Computed values

1. Kr in P63/mmc: r2SCAN+rVV10 average volume per atom 43.0 Å^3/atom
2. C6H2Br2N2O in P212121: r2SCAN+D3(BJ) average volume per atom 14.0 Å^3/atom [measured: volume = 13.87 Å³/atom (200 K, diffraction)]
3. YFeB in P4/nmm: PBEsol average volume per atom 15.6 Å^3/atom
4. Rb2MgCdF6 in Fm-3m: TPSSh average volume per atom 15.5 Å^3/atom
5. Sn2Pb2HgTe5 in Cm: r2SCAN average volume per atom 33.1 Å^3/atom
6. Li2CdGeTe4 in I-42m: PBEsol average volume per atom 30.2 Å^3/atom
7. Mg2SSe in I41/amd: r2SCAN average volume per atom 19.0 Å^3/atom
8. Cs2AuI3Br2 in P-1: HSE06 average volume per atom 47.0 Å^3/atom
9. Cr2B3 in Cmcm: r2SCAN average volume per atom 7.7 Å^3/atom [measured: volume = 8.10 Å³/atom (diffraction)]
10. KS in P-62m: PET-OMAD-S (machine-learned potential) average volume per atom 29.6 Å^3/atom
11. TiMoPtSi3 in Amm2, [001] axis strained uniaxially by +2.4%: PBEsol average volume per atom 14.4 Å^3/atom
12. C3Si in Pmma, biaxially strained by +1.5% in the (001) plane: Tersoff (force field) (remark: doubtful: it relaxed to a cell whose proportions differ from the given one's by over 8%) average volume per atom 8.9 Å^3/atom
13. SbIn3S4Te2 in Cm, [001] axis strained uniaxially by -1.6%: r2SCAN average volume per atom 32.6 Å^3/atom
14. GaAl3As4 in R3m: WC average volume per atom 23.3 Å^3/atom
15. ScSeF in Pmmn: SevenNet-l3i5+D3(BJ) (machine-learned potential) average volume per atom 19.5 Å^3/atom
16. MnPd2Co in I4/mmm: PBEsol average volume per atom 13.3 Å^3/atom